GGA-PBEsol gives HgZnAu<sub>2</sub>Cs<sub>2</sub>Te<sub>4</sub> (C222, no. 21) a hole effective mass (harmonic mean over directions) of 0.527 m₀, a polycrystalline shear modulus in the Voigt-Reuss-Hill approximation of 4.66 GPa, a VRH-averaged elastic modulus E of 12.81 GPa, an ω<sub>max</sub>(Γ) of the simulation cell of 194.8 cm⁻¹, an excess enthalpy over a mechanical mixture of Cmme CsAuHgTe<sub>2</sub> and Cmme CsAuZnTe<sub>2</sub> of 1.859 meV atom⁻¹ and a Poisson's ratio (Voigt–Reuss–Hill average) of 0.374. HSE03 predicts that CuKSe (Cmcm, no. 63) has an atomic volume of 36 Å3/atom. As measured, CuKSe (P63/mmc) has a volume of 24.06 Å³/atom (diffraction). MACE-MPA-0 (machine-learned potential) predicts that WP2 (Cmc21) (-1% biaxial strain in the (100) plane) has a softest optical mode frequency at q = 0 (negative if unstable) of 104.4 cm⁻¹. PET-OMat-S+D3(BJ) (machine-learned potential) predicts that Na3Ag3As2 (R-3m) has a polycrystalline shear modulus in the Voigt-Reuss-Hill approximation of 13.28 GPa, a VRH-averaged elastic modulus E of 35.57 GPa, a C<sub>11</sub> of 68.98 GPa, a C<sub>12</sub> of 22.26 GPa, a C<sub>13</sub> of 22.50 GPa and a C<sub>33</sub> of 59.96 GPa.